Calculated properties

Calculations on Heusler SnCo2Ti [Fm-3m, cubic] with DFT (r2SCAN) yield a density of states within about 0.2 eV of the Fermi level of 0.216 states/eV per atom, a mean Fermi velocity of 4.465 10⁵ m/s, a spin polarisation near the Fermi level of 98.71 % and a largest spin moment on one atom of 1.241 μB. As measured, it has an ordered moment of 1.03 μB (for Co, Moment per Co).
Calculations on the barium zirconium niobium oxide Ba2ZrNbO6 [Fm-3m, cubic] with DFT (r2SCAN) yield a density of states within about 0.2 eV of the Fermi level of 0.221 states/eV per atom.
With LDA (VWN), we obtain for the hafnium nickel silicide HfNi2Si2 [I4/mmm, tetragonal] (with the lattice vectors of TiNi2Si2) a density of states within about 0.2 eV of the Fermi level of 0.627 states/eV per atom.
Calculations on SrAu5 [F-43m] with vdW-DF3-opt1 (remark: doubtful) yield a density of states within about 0.2 eV of the Fermi level of 0.348 states/eV per atom.
With DFT-PBEsol, we obtain for intermetallic ScNi5Al4 [P4/mmm, tetragonal] a density of states within about 0.2 eV of the Fermi level of 0.504 states/eV per atom.
Calculations on χ-Co3W (uniaxially strained by -3% along [0001], zero transverse strain) with DFT-PBEsol yield a density of states within about 0.2 eV of the Fermi level of 0.853 states/eV per atom, a spin polarisation near the Fermi level of -1.70 %, a largest spin moment on one atom of 0.170 μB, an energy relative to the unstrained cell of 19.48 meV/atom and a uniaxial stress, positive in tension of -18.91 GPa.
With vdW-DF-cx, we obtain for intermetallic LaSrMgIn [F-43m, cubic] a density of states within about 0.2 eV of the Fermi level of 0.662 states/eV per atom and a mean Fermi velocity of 3.302 10⁵ m/s.
Calculations on intermetallic Mo2PtRh [I4/mmm, tetragonal] with optPBE-vdW yield a density of states within about 0.2 eV of the Fermi level of 0.786 states/eV per atom and a mean Fermi velocity of 4.706 10⁵ m/s.
With HSE03, we obtain for Sn2GeSi [P3m1, trigonal] a density of states within about 0.2 eV of the Fermi level of 0.119 states/eV per atom.
Calculations on the barium iridium oxide Ba2IrO4 [I4/mmm, tetragonal] with hybrid DFT (HSE06) yield a density of states within about 0.2 eV of the Fermi level of 0.394 states/eV per atom.
With LDA (VWN), we obtain for the zirconium telluride ZrTe2 [R-3m, rhombohedral] a density of states within about 0.2 eV of the Fermi level of 0.312 states/eV per atom and a mean Fermi velocity of 4.598 10⁵ m/s.
With mBEEF, we obtain for intermetallic YScGa [P4/nmm, tetragonal] (with the lattice vectors of YScSn) a density of states within about 0.2 eV of the Fermi level of 1.050 states/eV per atom.
With hybrid DFT (HSE06), we obtain for β-Sn (uniaxial [001] strain of +0.5%) a density of states within about 0.2 eV of the Fermi level of 0.414 states/eV per atom, a mean Fermi velocity of 14.33 10⁵ m/s, an energy relative to the unstrained cell of 0.142 meV/atom and a uniaxial stress, positive in tension of 0.417 GPa.
Calculations on the barium calcium copper silicide BaCaCu2Si2 [P-3m1, trigonal] with DFT (r2SCAN) yield a density of states within about 0.2 eV of the Fermi level of 0.647 states/eV per atom, a Drude plasma energy (mean over directions) of 4.818 eV, a Drude plasma energy (in the basal plane) of 5.657 eV, a Drude plasma energy (along c) of 2.373 eV, a resistivity times mean free path, ρλ (mean over directions) of 13.19 10⁻¹⁶ Ω m² and a resistivity times mean free path, ρλ (in the basal plane) of 10.25 10⁻¹⁶ Ω m².
Calculations on intermetallic MnAu2Ga [Fm-3m, cubic] (uniaxial [110] strain of +2.4%) with HISS yield a density of states within about 0.2 eV of the Fermi level of 0.251 states/eV per atom, a spin polarisation near the Fermi level of -13.74 % and a largest spin moment on one atom of 4.569 μB.
Calculations on rhombohedral CuLaO3 with WC yield a density of states within about 0.2 eV of the Fermi level of 0.278 states/eV per atom.
With DFT (LDA), we obtain for intermetallic MnPt5 [P4/mmm, tetragonal] (remark: not the ground state) a density of states within about 0.2 eV of the Fermi level of 1.432 states/eV per atom, a spin polarisation near the Fermi level of 15.94 % and a largest spin moment on one atom of 3.635 μB.
Calculations on MgY3N [Pmmm] with DFT (r2SCAN) yield a density of states within about 0.2 eV of the Fermi level of 0.683 states/eV per atom, a Drude plasma energy (mean over directions) of 2.791 eV and a resistivity times mean free path, ρλ (mean over directions) of 23.98 10⁻¹⁶ Ω m².
Calculations on BeAu2 [I4/mmm] with hybrid DFT (HSE06) yield a density of states within about 0.2 eV of the Fermi level of 0.208 states/eV per atom and a mean Fermi velocity of 12.88 10⁵ m/s.
Calculations on intermetallic HfPt2Ag [P4/mmm, tetragonal] with DFT (r2SCAN) yield a density of states within about 0.2 eV of the Fermi level of 0.248 states/eV per atom, a mean Fermi velocity of 8.022 10⁵ m/s, a Drude plasma energy (mean over directions) of 5.078 eV, a Drude plasma energy (in the basal plane) of 5.642 eV, a Drude plasma energy (along c) of 3.699 eV and a resistivity times mean free path, ρλ (mean over directions) of 15.84 10⁻¹⁶ Ω m².
With hybrid DFT (HSE06), we obtain for the palladium platinum fluoride PdPtF6 [R-3, rhombohedral] (remark: doubtful: it relaxed to a cell whose proportions differ from the given one's by over 8%) a density of states within about 0.2 eV of the Fermi level of 0.561 states/eV per atom.
Calculations on the ruthenium silicide RuSi2 [P4/mmm, tetragonal] with DFT (r2SCAN) yield a density of states within about 0.2 eV of the Fermi level of 0.267 states/eV per atom and a mean Fermi velocity of 4.406 10⁵ m/s.
Calculations on MoVSi3Ge [Cm, monoclinic] with vdW-DF2 yield a density of states within about 0.2 eV of the Fermi level of 0.406 states/eV per atom.
With HISS, we obtain for intermetallic Ag3Al5 [P4mm, tetragonal] a density of states within about 0.2 eV of the Fermi level of 0.233 states/eV per atom.